Simulation summary

* Zr3Fe4Sb2 (space group No. 189), +4.5% strain applied along the [11-20] axis: MACE-MPA-0 (machine-learned potential) atomic volume 18 A^3/atom
* Cd4S2SeTe (space group No. 65): PBE atomic volume 24 A^3/atom
* antimony trisulfide (Sb2S3) (space group No. 166): SevenNet-l3i5+D3(BJ) (machine-learned potential) atomic volume 23 A^3/atom; vs experiment: Sb2S3 (Pnma): volume 24.16 Å³/atom (diffraction)
* B5P3As2 (space group No. 160), (0001) in-plane biaxial strain of +1%: GFN1-xTB (tight binding) atomic volume 13 A^3/atom
* Co2HfSi2 (space group No. 139), (001) in-plane biaxial strain of -0.8%: PBEsol atomic volume 13 A^3/atom
* ordered Sn0.25Si0.75O2 (space group No. 5): SevenNet-l3i5 (machine-learned potential) atomic volume 16 A^3/atom
* TaCoTi (space group P3m1): MACE-MPA-0 (machine-learned potential) atomic volume 15 A^3/atom
* NdOCl (space group Cmme): PBE atomic volume 19 A^3/atom; vs experiment: NdOCl (P4/nmm): volume 18.25 Å³/atom (diffraction)
* Be3InPBi2 (space group P-6m2): PBE atomic volume 22 A^3/atom
* In2Ga3PSb4 (space group No. 160), (10-10) in-plane biaxial strain of -3%: PET-MAD-S 1.6 (machine-learned potential) atomic volume 28 A^3/atom
* Cu3AgBr4 (space group No. 215), (001) in-plane biaxial strain of +1%: PBE atomic volume 26 A^3/atom
* Lu2AsPO8 (space group No. 119), (100) in-plane biaxial strain of +0.8%: SevenNet-0+D3(BJ) (machine-learned potential) atomic volume 12 A^3/atom
* W6PtPd (space group No. 123): PBEsol atomic volume 15 A^3/atom
* Al3As2Sb (space group No. 156), (11-20) in-plane biaxial strain of -3%: PET-OMat-S+D3(BJ) (machine-learned potential) atomic volume 24 A^3/atom
* GeSb2Se4 (space group No. 119), 0.5 GPa: PBEsol atomic volume 25 A^3/atom
* ordered W0.25Mo0.75Te2 (space group No. 44): rev-vdW-DF2 atomic volume 25 A^3/atom
* Cs2NaLaF6 (space group No. 225): PBE atomic volume 21 A^3/atom
* rock-salt InAs (space group Fm-3m): GFN1-xTB (tight binding) atomic volume 20 A^3/atom; vs experiment: InAs (F-43m): volume 27.79 Å³/atom (diffraction)
* TaW2Mo2 (space group No. 12), (001) in-plane biaxial strain of +1.6%: PBEsol atomic volume 16 A^3/atom
* trinickel aluminide (Ni3Al) (space group No. 225), 3 GPa: MACE-MPA-0 (machine-learned potential) atomic volume 11 A^3/atom
* Na2Cu2SeTe (space group No. 99): PET-OMat-S (machine-learned potential) atomic volume 21 A^3/atom
* Si3As4 (space group No. 220): PET-OMAD-S (machine-learned potential) atomic volume 20 A^3/atom
* K2NaYF6 (space group No. 225): revPBE atomic volume 19 A^3/atom
* Co3Pd4Ni3 (space group Cm), -1.6% uniaxial strain along [100]: EAM (force field) atomic volume 13 A^3/atom